{"compound": "SnC", "system": "sheet", "method": "PBE+SOC", "valence band maximum below the vacuum level [eV]": 4.50}
{"compound": "AlScN2", "space_group": "C2/m", "system": "C-on-N substitution (next to 3 Al and 3 Sc), 1 in 24", "method": "PBE", "remark": "doubtful: it includes the strain energy of another functional's geometry", "substitution energy E_sub [eV]": 4.06}
{"compound": "Ge5Si3", "space_group": "R3m", "system": "Al substituting for Si (site 1 of 3), 1 in 12", "method": "PET-MAD-S 1.6 (machine-learned potential)", "substitution energy E_sub [eV]": 0.08}
{"compound": "Cd4MgS4Te", "space_group": "I-4m2", "method": "PBE", "remark": "doubtful", "harmonic mean of the directional hole effective masses [m_e]": 0.580}
{"compound": "Pb2SSe(100) surface", "space_group": "Pmn21", "system": "8.6 Å film", "method": "PBEsol", "electron affinity (EA) [eV]": 3.56}
{"compound": "Ga3PBi2(100) surface", "space_group": "Imm2", "system": "8.5 Å film", "method": "r2SCAN+SOC", "computed smallest direct gap [eV]": 0.714}
{"compound": "Ge3Sn3N8", "space_group": "R-3m", "system": "Bi-on-Sn substitution, 1 in 6", "method": "SevenNet-l3i5 (machine-learned potential)", "substitution energy E_sub [eV]": 2.74}
{"compound": "Zn3Cd2S3Se2(11-20) surface", "space_group": "R3m", "system": "6.0 Å film", "method": "PBEsol", "electron affinity (EA) [eV]": 3.88}
{"compound": "VTiHf2O8", "space_group": "P1", "system": "neutral O vacancy (next to 2 Hf and 1 V), 36-atom cell", "method": "HSE06", "computed gap between the highest occupied and lowest unoccupied levels [eV]": 1.059, "total spin magnetic moment of the cell [Bohr magnetons]": 3, "max. atomic spin moment m_s [Bohr magnetons]": 1.259}
{"compound": "Ni4HfAs2", "space_group": "P42/mnm", "system": "neutral Hf-on-Ni antisite, 28-atom cell, from the pure elements", "method": "MACE-MPA-0 (machine-learned potential)", "defect formation enthalpy ΔH_f [eV]": 0.24}
{"compound": "PtCoSi4", "space_group": "P4/mmm", "method": "LDA", "mean density of states in a window of roughly ±0.4 eV centred on E_F [states/eV per atom]": 0.222}
{"compound": "HfSSe", "space_group": "P3m1", "system": "sheet, 3 layers", "method": "PBE", "remark": "doubtful", "electron affinity (EA) [eV]": 5.38}
{"compound": "Ta2O5", "space_group": "C2/m", "system": "P substituting for O (site 1 of 3), 20% P", "method": "PBEsol", "remark": "doubtful", "unit cell dimension a [Å]": 8.489, "length of lattice vector b [Å]": 6.826, "c-axis length [Å]": 5.578, "relative variation of the volume per atom [%]": 12.13}
{"compound": "Ge3Si", "space_group": "P3m1", "system": "neutral Si vacancy (site 2 of 2), 32-atom cell", "method": "PW91", "computed gap between the highest occupied and lowest unoccupied levels [eV]": 0.000}
{"compound": "InGaS3", "space_group": "R3c", "system": "(11-20) surface, 9.5 Å film", "method": "PBE0@PBE", "computed smallest direct gap [eV]": 2.638, "lab value": "bulk InGaS3 (P61): band gap = 2.73 eV (imaging spectroscopic ellipsometry)"}
{"compound": "Al6P2Sb3As", "space_group": "Cm", "method": "PBE", "mixing enthalpy with respect to Cm Al3PAs2 and Cm Al3PSb2 [meV/atom]": 9.116}
{"compound": "CuHfGe(001) surface", "space_group": "I4/mmm", "system": "13.3 Å film", "method": "PBEsol", "mean nearest-neighbour (NN) spacing [Å]": 2.597, "slab thickness between the outermost nuclei [Å]": 10.81, "smallest interatomic separation [Å]": 2.527}
{"compound": "WSe2", "system": "Ga substituting for W in a sheet, 1 in 12", "method": "HSE06", "remark": "doubtful: the run may have ended in a false, metastable or unconverged electronic or spin state", "computed maximum gap around the Fermi energy [eV]": 0.679, "computed gap between the highest occupied and lowest unoccupied levels [eV]": 0.453, "total spin magnetic moment of the cell [Bohr magnetons]": 1, "max. atomic spin moment m_s [Bohr magnetons]": 0.120}
{"compound": "WMoSeTe3", "space_group": "P21/m", "system": "sheet, 2 layers", "method": "HSE06@PBE", "computed smallest direct gap [eV]": 1.496}
{"compound": "BiSbTe3", "space_group": "P2/m", "system": "two-dimensional crystal, 2 layers", "method": "optB88-vdW", "CBM effective mass [m_e]": 0.09}
{"compound": "Sr4Al3GaGe4", "space_group": "P-6m2", "method": "SevenNet-l3i5 (machine-learned potential)", "ΔE_f [eV per atom]": -0.49}
{"compound": "SiSn", "space_group": "Cm", "method": "PBEsol", "mass density [g/cc]": 4.558, "mean nearest-neighbour (NN) spacing [Å]": 2.490, "unit cell dimension a [Å]": 13.98, "length of lattice vector b [Å]": 4.226, "c-axis length [Å]": 11.99, "angle between the a and c axes of the conventional cell [°]": 115.1}
{"compound": "SnSi2Ge3", "space_group": "Cmc21", "method": "PET-MAD-S 1.6 (machine-learned potential)", "aggregate compressional wave velocity V_P [km s⁻¹]": 5.219, "shear sound speed (polycrystalline) [km s⁻¹]": 3.071, "Debye temperature Θ_D from the average sound velocity [K]": 353.7}
{"compound": "trigonal BaSi2", "space_group": "P-3m1", "method": "PBEsol", "unit cell dimension a [Å]": 4.048, "c-axis length [Å]": 5.207, "mass density [g/cc]": 4.348, "mean nearest-neighbour (NN) spacing [Å]": 2.702, "smallest interatomic separation [Å]": 2.412, "lab value": "a = 4.047, c = 5.33 Å (experimental value quoted from Evers), density = 4.26 g/cm³ (high-pressure form, EuGe2 type)"}
{"compound": "Al4GaAs5", "space_group": "Cm", "system": "neutral H interstitial, 30-atom cell, from the pure elements", "method": "PBE", "defect formation enthalpy ΔH_f [eV]": 1.72}
{"compound": "diamond (C)", "method": "LDA", "polycrystalline shear modulus in the Voigt-Reuss-Hill approximation [GPa]": 545.0, "aggregate Young's modulus Y (VRH) [GPa]": 1179, "c11 [GPa]": 1107, "c12 [GPa]": 150.6, "c44 [GPa]": 594.6, "VRH Poisson's ratio": 0.082, "lab value": "shear modulus = 530 GPa (diamond), Young's modulus = 1000 GPa (diamond, 298 K), C11 = 1076.4 GPa (cubic, 298 K), C12 = 125 GPa (diamond, 300 K), C44 = 576 GPa (cubic, single crystal), Poisson's ratio = 0.07 (diamond, indenter)"}
{"compound": "NbTaP2", "space_group": "Pc", "method": "LDA", "ΔE_f [eV per atom]": -1.09}
{"compound": "InS", "space_group": "C2/m", "system": "two-dimensional crystal, 2 layers", "method": "HSE06@PBE", "valence band maximum below the vacuum level [eV]": 6.25}
{"compound": "WMoS2Te2", "space_group": "P3m1", "system": "neutral W-on-Mo antisite, 24-atom cell, from the pure elements", "method": "PBE", "remark": "doubtful: it includes the strain energy of another functional's geometry", "defect formation enthalpy ΔH_f [eV]": 0.40}
{"compound": "alpha-GeSe", "space_group": "Pnma", "method": "optB86b-vdW", "computed smallest direct gap [eV]": 0.853, "lab value": "smallest direct gap = 1.15 eV (single crystal, room-temperature absorption)"}
{"compound": "zinc-blende AlN(110) surface", "system": "10.8 Å film", "method": "MS2", "valence band maximum below the vacuum level [eV]": 5.61, "lab value": "AlN (P63mc): ionisation energy = 9.5 eV (air-exposed epitaxial film, unchanged after sputter and anneal, synchrotron ARUPS)"}
{"compound": "PtCo", "space_group": "P2/m", "method": "PBEsol", "cell volume per atom [A^3/atom]": 12.9, "lab value": "PtCo (P4/mmm): volume = 13.34 Å³/atom (diffraction)"}